Computed values

| Crystal | Space group | experiment | Method | Result |
|---|---|---|---|---|
| Au1 Ce1 Sb2 | #129 | ordered moment = 1.8 μB (for Ce, give or take 0.2, the amplitude of a sinusoidal spin-density wave, at 2 K, by neutron diffraction, on a single crystal) | r2SCAN+rVV10 | max. atomic-sphere spin moment m_s 0.93 Bohr magnetons |
| Mo1 Pd4 V1 | #47 | - | r²SCAN | max. atomic-sphere spin moment m_s 1.52 Bohr magnetons |
| Fe6 Hf5 Ta1 | #65 | - | r²SCAN | max. atomic-sphere spin moment m_s 1.20 Bohr magnetons |
| corundum-type Co4Nb2O9 | - | ordered moment = 3 μB (for Co, 4.2 K) | r2SCAN+U | max. atomic-sphere spin moment m_s 2.59 Bohr magnetons; E(best non-AM order) − E(best AM order) -1.0 meV per magnetic atom |
| Ag1 F6 Ir1 K1 | #149 | - | r²SCAN | max. atomic-sphere spin moment m_s 0.51 Bohr magnetons |
| fergusonite GdTaO4 | #15 | - | r²SCAN | max. atomic-sphere spin moment m_s 6.87 Bohr magnetons |
| C12H16Cu3N16O2 | #12 | - | r2SCAN+rVV10 | max. atomic-sphere spin moment m_s 0.63 Bohr magnetons |
| YMn6AlGe5 | P-6m2 | - | r²SCAN | max. atomic-sphere spin moment m_s 3.19 Bohr magnetons; E(best non-AM order) − E(best AM order) -57 meV per magnetic atom |
| Mn2 N6 Y3 | #139 | - | r²SCAN | max. atomic-sphere spin moment m_s 2.09 Bohr magnetons |
| Co2 Mo1 Ti3 | #123 | - | r²SCAN | max. atomic-sphere spin moment m_s 1.30 Bohr magnetons |
| AgFe2Cl8 | C2/m | - | r2SCAN+U+rVV10 | max. atomic-sphere spin moment m_s 3.83 Bohr magnetons |
| NiCo3O8 | R-3m | - | r2SCAN+U+rVV10 | max. atomic-sphere spin moment m_s 1.04 Bohr magnetons |
| Ir2 O9 Sr3 | #167 | - | r²SCAN | max. atomic-sphere spin moment m_s 0.93 Bohr magnetons; E(best non-AM order) − E(best AM order) -58 meV per magnetic atom |
| Ge6 La2 Mn6 Sr1 | #139 | - | r²SCAN | max. atomic-sphere spin moment m_s 3.74 Bohr magnetons; E(best non-AM order) − E(best AM order) -4.1 meV per magnetic atom |
| Fe1 Nb1 O6 Rh1 | #102 | - | r2SCAN+U | max. atomic-sphere spin moment m_s 3.96 Bohr magnetons; E(best non-AM order) − E(best AM order) -16 meV per magnetic atom |
| Cr5 S8 Sn1 | #8 | - | r²SCAN | max. atomic-sphere spin moment m_s 2.83 Bohr magnetons |